[LAK] MgScAlO₄ (Imma): calculated Eg = 5.00 eV
[rev-vdW-DF2] ReSSe (F-43m): ΔHf = -0.56 eV/atom
[DFT (r2SCAN)] WMoRu2 (P4/mmm): min. optical phonon freq. at Γ (imag. as negative) = 119.4 1/cm
[DFT (r2SCAN)] Cu4Sn (I4/m), -1.6% biaxial strain in the (001) plane (remark: without LO-TO splitting): highest phonon wavenumber at q = 0 (without LO–TO splitting) = 207 1/cm
[DFT (r2SCAN)] Rb₂InBr₅ (P4/mmm): ΔHf = -1.63 eV/atom
[r²SCAN+D3(BJ)-ATM] AgRhS2 (P-3m1): mh* (harmonic average over directions) = 0.375 m_0
[PET-MAD-S 1.6+D3(BJ) (machine-learned potential)] Ga₇As₆Sb (I-4m2) (remark: without LO-TO splitting): highest phonon wavenumber at q = 0 (without LO–TO splitting) = 281 1/cm
[DFT (r2SCAN)] Au₃NbTe₄ (P-43m): static dielectric constant κ = 10.6
[DFT (PBEsol)] rock-salt CaTe (Fm-3m), -2.4% biaxial strain in the (001) plane: calculated Eg = 1.21 eV; vs expt.: unstrained CaTe (Fm-3m): optical gap 4.1 eV
[DFT (PBEsol)] Mg₄SSeTe₂ (Cm): calculated Eg = 1.52 eV
[r²SCAN+rVV10] Ti2As (P4/nmm): ΔHf = -0.96 eV/atom
[PET-MAD-S 1.6 (machine-learned potential)] Ca₄ClF₇ (Pm): cell volume per atom = 15.3 Å3/atom
[HSE06+BSE] LuBiO3 (R-3), on the lattice of LaBiO3: refractive index at λ = 589 nm from the Bethe–Salpeter equation = 2.280
[DFT (r2SCAN)] CsNa₂SbSe₂S₂ (Fmm2): static dielectric constant κ = 7.2
[DFT (PBEsol)] ZnHgSeTe (Cm): Debye temperature ΘD from the average sound velocity = 173.0 K
[HISS] RuB₂ (Pmmn), biaxially strained by -0.5% in the (100) plane: cell volume per atom = 8.7 Å3/atom; vs expt.: unstrained RuB2 (Pmmn): volume 8.97 Å³/atom (diffraction)
[hybrid DFT (HSE06)] Hg₂Mg₂Se₃Te (P-4m2) (remark: without LO-TO splitting): highest phonon wavenumber at q = 0 (without LO–TO splitting) = 294 1/cm
[DFT (PBEsol)] YPtAs (P6₃mc): cell volume per atom = 19.7 Å3/atom
[DFT (PBEsol)] Cd₂Zn₂SeTe₃ (R3m): c33 = 85.55 GPa, c44 = 15.24 GPa, Poisson's ratio (Hill) = 0.332, speed of sound (longitudinal, polycrystalline) = 3.479 km/s, polycrystalline transverse sound velocity = 1.743 km/s, Debye temperature ΘD from the average sound velocity = 188.4 K
[DFT (r2SCAN)] Ba₂Zn₂AsSbF₂ (P4mm), -1% uniaxial deformation along [100] (remark: doubtful: the k-mesh, or the interpolation on it, may be too coarse): min. optical phonon freq. at Γ (imag. as negative) = -52.97 1/cm
[DFT (PBEsol)] PtPbBiO₆ (P312): cell volume per atom = 14.0 Å3/atom
[r²SCAN-L] Cd₂Cu (P4/mmm): density of states within about 0.2 eV of the Fermi energy = 0.231 states/eV per atom
[TM] Ta₂W₂Nb (I4mm): cell volume per atom = 16.9 Å3/atom
[DFT (PBEsol)] CdHg5Te6 (P3m1), -1.6% uniaxial strain along [0001]: strain energy per atom = 1.295 meV/atom, longitudinal stress in uniaxial tension (+) or compression (−) = -0.779 GPa
[SevenNet-l3i5 (machine-learned potential)] CaTl₂I₄ (C2/m): ΔHf = -1.18 eV/atom
[r²SCAN+SOC] TiPtAu2 (P4/mmm): total magnetic moment per atom = 0.38 μ_B/atom
[DFT (PBEsol)] PbSi₃ (P-4m2), lattice parameters set to SnSi₃ values: density of states within about 0.2 eV of the Fermi energy = 0.066 states/eV per atom
[r²SCAN+D3(BJ)-ATM] Rb₂CuAgZn₂Se₄ (C2/m), -2.4% uniaxial deformation along [100]: strain energy per atom = 1.539 meV/atom, longitudinal stress in uniaxial tension (+) or compression (−) = -0.786 GPa
[DFT (PBEsol)] K₂BeGeCl₆ (R3): cell volume per atom = 30.3 Å3/atom
[r²SCAN+D3(BJ)] AuPSe₄ (P-1): a = 6.010 Å, cell length b = 7.309 Å, lattice constant c = 8.074 Å, theoretical density = 5.255 g/cm3, mean nearest-neighbour distance = 2.255 Å, average distance between P and its 4 nearest neighbours = 2.211 Å
[DFT (PBEsol)] Ba₂ZrTiSe₆ (Fm-3m): speed of sound (longitudinal, polycrystalline) = 4.361 km/s, polycrystalline transverse sound velocity = 2.315 km/s, Debye temperature ΘD from the average sound velocity = 258.9 K
[DFT (PBEsol)] Zr2Au2GaAl (P-6m2) (remark: without LO-TO splitting): highest phonon wavenumber at q = 0 (without LO–TO splitting) = 321 1/cm